With r2SCAN meta-GGA, we obtain for IrAlGe (331) in F-43m, #216 a surface energy of 1.27 J m-2.

With r2SCAN meta-GGA, we obtain for NaCuTe in I41md, #109 a total magnetic moment per atom of 0.00 μ_B/atom.

With r²SCANh, we obtain for Ca16HgTi15O48 in P-1, #2 a total magnetic moment per atom of 0.00 μ_B/atom.

With r2SCAN meta-GGA, we obtain for La3In5O12 in Ia-3d, #230 a total magnetic moment per atom of 0.00 μ_B/atom.

Calculations on ZnGa5ZrN7 (301) in P21, #4 with r2SCAN meta-GGA yield a surface energy of 1.70 J m-2.

With r2SCAN meta-GGA, we obtain for Rh3Pt2Ga2 in Ibam, #72 a total magnetic moment per atom of 0.00 μ_B/atom.

Calculations on CsBe6Si9P15 in C2/m, #12 with r²SCAN+rVV10 yield a ρ of 2.67 g/cm^3, an energy above the lowest-energy combination of other phases of 13 meV per atom and a cohesive energy of 4.32 eV per atom.

With r2SCAN meta-GGA, we obtain for the (103) surface of VW4 in I4/mmm a workfunction of 4.39 eV.

Calculations on La2Pd12Au5 in R-3m, #166 with r2SCAN meta-GGA yield an elongation of the equilibrium morphology of 1.07, a particle flatness (Wulff model) of 1, an area fraction of the dominant facet family in the Wulff shape of 27 %, a mean surface energy of the equilibrium morphology of 1.28 J m-2, a formation energy of a 5 nm nanoparticle of -0.220 eV per atom and a Wulff shape sphericity Ψ of 0.97.

Calculations on CuCd2GaTe4 in I-42m, #121 with the study of doping limits (r²SCAN, against HSE06's band edges) yield an upper limit of the Fermi level under n-type doping, measured down from the CBM of 0.37 eV and a p-type doping limit above the VBM of 0.23 eV.

Calculations on Ba2GaNbO6 (311) in Fm-3m, #225 with r2SCAN meta-GGA yield a surface energy of 1.11 J m-2.

Calculations on LiGa2Te4 (0001) in R-3m, #166 with r²SCAN+rVV10 yield a surface energy of 0.13 J m-2.

Calculations on Li2CdS2 in Pna21, #33 with r²SCAN+rVV10 yield a total magnetic moment per atom of 0.00 μ_B/atom.

With GGA-PBEsol, we obtain for alumina in C2/c, #15 a shear modulus of elasticity of 105 GPa and a Young's modulus E of 265 GPa. As measured, Al2O3 (phase not stated) has a shear modulus of 148.14 GPa and a Young's modulus of 400 GPa (bulk value).

Calculations on GaSn4I6Br3Cl4 (0001) in P-3, #147 with HSE06, as a correction to r²SCAN+rVV10 yield a HSE06-calculated ionization energy (IE) of 8.18 eV.

Calculations on TiTaS in Pmmn with r2SCAN meta-GGA yield a ρ of 9.04 g/cm^3, a cohesive energy of 6.20 eV per atom and a DOS at the Fermi level of 0.585 per eV per atom.

Calculations on yttrium oxyfluoride (100) in Pnma, #62 with r2SCAN meta-GGA yield a surface energy of 0.94 J m-2.

Calculations on HfZr3Sn4O12 in Pc, #7 with r2SCAN meta-GGA yield a ρ of 6.53 g/cm^3 and a cohesive energy of 6.31 eV per atom.

With RPBE, we obtain for NiCuIn3 (11-20) in P3m1, #156 (slab: large) (remark: relaxed again to a volume 10% larger than its try's) a hydrogen adsorption energy calculated with the RPBE functional of 0.06 eV, a ΔE_CO* (RPBE) of -1.00 eV and a RPBE adsorption energy difference ΔE_H − ΔE_CO of 1.06 eV.

Calculations on the (010) surface of Yb3SiO in Pnma with r²SCAN+rVV10 (remark: perhaps lowered by a distortion) yield a surface energy of 1.28 J m-2.

With r2SCAN meta-GGA, we obtain for PbAs2O6 in P-31m, #162 a V/N of 12.8 Å³/atom.

Calculations on HgBe3Te4 in P-4m2, #115 with HSE06 hybrid DFT yield a calculated smallest direct band-gap energy Eg,dir of 2.37 eV.

Calculations on Ta2W4PdAu in Pmma, #51 with r2SCAN meta-GGA yield a calculated energy gap of 0.00 eV.

Calculations on Cs3TaTe4 in Pnma, #62 with r²SCAN+rVV10 yield a formation energy per atom of -1.04 eV per atom.

With r2SCAN meta-GGA, we obtain for Ti2AgN in P-3m1, #164 (remark: the magnetic order is undecided) a total magnetic moment per atom of 0.04 μ_B/atom.

With r2SCAN meta-GGA, we obtain for Ti4Al2Te in P4/nmm, #129 a K0 of 109 GPa.

With r2SCAN meta-GGA, we obtain for the (20-1) surface of Ca13Pb2Ti15Tc2O48 in P1 (remark: may be polar) a surface energy of 1.11 J m-2.

Calculations on delafossite copper aluminum oxide in R-3m, #166 with r2SCAN meta-GGA yield a ρ of 5.14 g/cm^3, an energy above the lowest-energy combination of other phases of -27 meV per atom and a cohesive energy of 5.58 eV per atom. As measured, it has a density of 5.104 g/cm³ (rhombohedral, X-ray).

With r2SCAN meta-GGA, we obtain for Rh2Sb in Fm-3m, #225 a V/N of 18.0 Å³/atom. Measurements on Rh2Sb (Pnma) find a volume of 15.89 Å³/atom (diffraction).

Calculations on NbGa7Sb8 in F-43m, #216 with r2SCAN meta-GGA yield a total magnetic moment per atom of 0.00 μ_B/atom.

Calculations on the (101) surface of BaLaAu3 in Cmcm with r2SCAN meta-GGA yield a workfunction of 2.76 eV.

With HSE06 hybrid DFT, we obtain for Be2Al2O5 in C2221, #20 a formation energy per atom of -2.89 eV per atom.